Cu2ZrTe3 [C2/m] (at 6 GPa) was studied in MACE-MPA-0 (machine-learned potential), where its min. optical phonon freq. at Γ (imag. as negative) equals 41.76 1/cm.

When MgSiN2 (Pna21) is measured, the smallest direct gap is 6.35 eV (film, optical transmittance). Within HSE06, tetragonal magnesium silicon nitride (MgSiN2) [I-42d, no. 122] (pressurized to 15 GPa) is found to have a calculated direct band gap of 4.974 eV.

Within WC, tetragonal nickel monogermanide (NiGe) [I41/amd, no. 141] is found to have an average DOS within approximately ±0.2 eV of the Fermi level of 0.714 states/eV per atom and a Fermi-surface average of vF of 3.735 10⁵ m/s.

Hf2Zn2Sn [Cmmm] was studied in HSE03, where its min. optical phonon freq. at Γ (imag. as negative) equals 79.97 1/cm.

Within Stillinger-Weber (force field), Zn4SSe3 [P3m1] (-1% biaxial strain in the (0001) plane) is found to have a strain-induced change in total energy of 1.747 meV/atom and an average in-plane normal stress (+ tensile, − compressive) of -1.302 GPa.

Within HSE03, orthorhombic intermetallic TiPtZn [Cmcm, no. 63] is found to have a min. optical phonon freq. at Γ (imag. as negative) of 65.18 1/cm.

Within LDA, rhombohedral nickel cyanamide (NiCN2) [R-3m, no. 166] (under biaxial strain of -3% in the (0001) plane) is found to have a net spin moment of 0.0 μ_B/atom.

Within PET-OMat-S (machine-learned potential), cubic intermetallic CoCu [Pm-3m, no. 221] is found to have a ΔHf of 0.3 eV/atom.

Within r2SCAN, NaGaGe [P63/mmc] is found to have a ΔHf of -0.2 eV/atom.

Within vdW-DF3-opt2, cubic intermetallic YScCu2 [Fm-3m, no. 225] is found to have a min. optical phonon freq. at Γ (imag. as negative) of 82.78 1/cm.

tetragonal cadmium mercury zinc selenide CdHgZn2Se4 [P-42m, no. 111] (fixed CdHgZn2S4 cell) was studied in r²SCANh, where its calculated E_gap equals 1.7 eV.

In experiments on ZrCl2 (R3m), the volume is 21.33 Å³/atom (diffraction). 3R-zirconium(II) chloride was studied in PET-OMat-S+D3(BJ) (machine-learned potential), where its cell volume per atom equals 21 Å³ per atom.

Within r2SCAN, In8SnPb [C2/m] (-2.4% biaxial strain in the (010) plane) is found to have a lattice parameter a of 27.52 Å, a b-axis lattice constant of 3.622 Å, a c-axis length of 5.477 Å, a calculated density of 7.718 g/cm³, an average nearest-neighbor distance of 3.248 Å and a minimum first-shell distance around Sn of 3.269 Å.

Within PET-OMAD-S (machine-learned potential), tetragonal intermetallic TaVSn2 [I4mm, no. 107] (pressurized to 1 GPa) (remark: without LO-TO splitting) is found to have a top zone-centre optical mode of 238 1/cm.

Within AM05, hexagonal lanthanum sulfofluoride (LaSF) [P-6m2, no. 187] is found to have a ΔHf of -3.1 eV/atom.

Within r2SCAN, orthorhombic intermetallic Nb6MoW5 [Imm2, no. 44] is found to have a calculated density of 13.01 g/cm³, an average nearest-neighbor distance of 2.782 Å, a lattice parameter a of 4.561 Å, a b-axis lattice constant of 13.65 Å, a c-axis length of 6.446 Å and an average bond length from W to its 8 closest atoms of 2.791 Å.